DFT-PBEsol gives sulvanite Cu3NbSe4 a length of lattice vector a of 5.590 Å. As measured, it has a = 5.654 Å (powder).
rVV10 predicts that Mn3B4 [Immm] has a V/N of 8.0 Å^3/atom. As measured, it has a volume of 8.24 Å³/atom (diffraction).